First-principles data

Task: estimate the HISS result for ordered Ge0.375Si0.625C (P3m1).
Answer: calculated smallest direct gap 4.380 eV

Q: What does HISS give for BaPbWO6 (P312) (pressure: 6 GPa)?
A: The calculated smallest direct gap is 3.399 eV.

Q: What does LDA give for Cs2PbCl2At2 (I4/mmm) (+2% uniaxial strain along [110])?
A: The calculated smallest direct gap is 1.798 eV.

Task: estimate the LAK result for GaAlAsSb (Pmm2) (-1% (001) biaxial strain).
Answer: calculated smallest direct gap 0.837 eV

Task: estimate the GLLB-SC result for Sr2Ge (Fm-3m) (-1% uniaxial strain along [111]).
Answer: calculated smallest direct gap 1.110 eV

Q: What does r²SCAN give for Rb5AgSOTe (P4mm)?
A: The calculated smallest direct gap is 1.906 eV.

Q: What does HSE03 give for Al2BAs3 (Imm2) (+0.5% biaxial strain in the (100) plane)?
A: The calculated smallest direct gap is 1.578 eV, the energy relative to the unstrained cell is 0.657 meV/atom and the mean in-plane stress, positive in tension is 1.087 GPa.

Task: estimate the HISS result for AuGaTe2 (I-42d) (on the lattice of AgGaTe2).
Answer: calculated smallest direct gap 0.525 eV

When Mg0.5Zn0.5O (alloy, P63mc) is measured, the band gap is 4.5 eV (film).
Q: What does DD-RSH-CAM give for ordered Mg0.5Zn0.5O (R3m) (pressure: 2.5 GPa)?
A: The calculated smallest direct gap is 5.098 eV.

Task: estimate the HSE06+D3(BJ) result for TiSn2Se6 (C2/m).
Answer: calculated smallest direct gap 0.924 eV

Task: estimate the r²SCAN+D3(BJ) result for YScO3 (P63/mmc).
Answer: calculated smallest direct gap 3.749 eV

Q: What does GW (G0W0@r²SCAN) give for Ga2Si4O11 (P-1)?
A: The calculated smallest direct gap is 6.712 eV.